DFT results

wurtzite zinc sulfide by r2SCAN+D3 -> B0 81 GPa [experiment: bulk modulus = 76.4 GPa (single crystal)]
barium hexaboride [Pm-3m, cubic] by HSEsol -> B0 156 GPa
C14 TiCr2 [P63/mmc] by optB88-vdW -> B0 202 GPa [experiment: bulk modulus = 159 GPa (C14)]
strontianite (SrCO3) [Pnma], on the r2SCAN structure by RPA (remark: Reuss's bound; only a stand-in for this quantity) -> B0 63 GPa [experiment: bulk modulus = 58 GPa (strontianite, isothermal, pressure derivative assumed 4, DAC compression)]
scandium fluoride [Pm-3m, cubic] by revTPSS -> B0 93 GPa [experiment: bulk modulus = 61 GPa (290 K, neutron powder diffraction)]
ferroelectric sodium nitrite by optB88-vdW -> B0 30 GPa [experiment: bulk modulus = 21.9 GPa (single crystal, X-ray diffraction in a diamond anvil cell)]
lanthanum hexaboride [Pm-3m, cubic] by AM05 -> B0 180 GPa [experiment: bulk modulus = 170 GPa (single crystal, 200 K, ultrasonic)]
CaSnO3 [Pnma] by PBE+D3 -> B0 150 GPa [experiment: bulk modulus = 167.2 GPa (powder, ultrasonic interferometry)]
chalcopyrite copper indium telluride by r2SCAN+D3 -> B0 52 GPa [experiment: bulk modulus = 36 GPa]
neighborite (sodium magnesium fluoride) by PET-OMat, Reuss's bound at 300 K, on a structure that the potential relaxed and DFT didn't -> B0 61 GPa [experiment: bulk modulus = 75.7 GPa (orthorhombic perovskite, 298 K, adiabatic, isotropic average)]
ferroelectric lithium niobate [R3c, rhombohedral] by RPBE -> B0 88 GPa [experiment: bulk modulus = 112 GPa]
barium magnesium fluoride [Cmc2_1, orthorhombic] by PBE0, Reuss's bound, as under hydrostatic pressure -> B0 58 GPa [experiment: bulk modulus = 60.65 GPa (orthorhombic, 293 K, adiabatic, Hill average of measured single-crystal constants, ultrasonic pulse)]
bismuth copper oxyselenide [P4/nmm, tetragonal] by vdW-DF2 -> B0 60 GPa [experiment: bulk modulus = 83 GPa (powder, synchrotron XRD in diamond anvil cell)]
lead [Fm-3m, cubic] by PBE0 -> B0 45 GPa [experiment: bulk modulus = 45.8 GPa (293 K, typical value)]
terbium tetraboride [P4/mbm, tetragonal] by vdW-DF2 -> B0 170 GPa [experiment: bulk modulus = 176.1 GPa (powder, 295 K, diamond-cell XRD to 10 GPa)]
rock-salt HfC [Fm-3m] by r2SCAN -> B0 253 GPa [experiment: bulk modulus = 241 GPa (298 K)]
BeTe [F-43m] by PBE -> B0 56 GPa [experiment: bulk modulus = 66.8 GPa]
chalcopyrite ZnSiP2 [I-42d] by r2SCAN0 -> B0 98 GPa [experiment: bulk modulus = 97.5 GPa (powder)]
cesium silver bismuth chloride double perovskite [Fm-3m, cubic] by revTPSS -> B0 25 GPa
rock salt cesium fluoride [Fm-3m, cubic] by SCAN -> B0 28 GPa [experiment: bulk modulus = 23.5 GPa (rock-salt)]
α-cesium chloride by HSE06+D3 -> B0 20 GPa [experiment: bulk modulus = 18.2 GPa (CsCl type)]
ZnWO4 [P2/c] by BEEF-vdW, Reuss's bound, as under hydrostatic pressure -> B0 107 GPa [experiment: bulk modulus = 145 GPa (wolframite, powder, high-pressure x-ray diffraction)]
NaTl-type LiIn by vdW-DF3-opt2 -> B0 35 GPa [experiment: bulk modulus = 47 GPa]
zinc blende ZnTe by r2SCAN -> B0 50 GPa [experiment: bulk modulus = 51 GPa (zincblende)]
LiH [Fm-3m] by PET-OMat, Reuss's bound at 300 K, on a structure that the potential relaxed and DFT didn't -> B0 28 GPa [experiment: bulk modulus = 36 GPa (NaCl)]
perovskite YTiO3 [Pnma] by r2SCAN0 -> B0 200 GPa [experiment: bulk modulus = 163 GPa (GdFeO3-type perovskite, isothermal, from high-pressure compression)]
PdCrO2 delafossite by LDA -> B0 197 GPa
Co2SiO4 [Pnma] by r2SCAN+rVV10 -> B0 157 GPa [experiment: bulk modulus = 148 GPa]
rock salt europium selenide by B3LYP -> B0 41 GPa [experiment: bulk modulus = 52 GPa (298 K)]
titanium silicon carbide MAX phase by r2SCAN -> B0 194 GPa [experiment: bulk modulus = 206 GPa (diamond-anvil cell XRD)]
A-lanthanum oxide by vdW-DF3-opt2, Reuss's bound, as under hydrostatic pressure -> B0 115 GPa [experiment: bulk modulus = 113 GPa (A-type hexagonal)]
rhombohedral bismuth selenide by optB88-vdW -> B0 34 GPa [experiment: bulk modulus = 32.9 GPa (powder, equation-of-state fit)]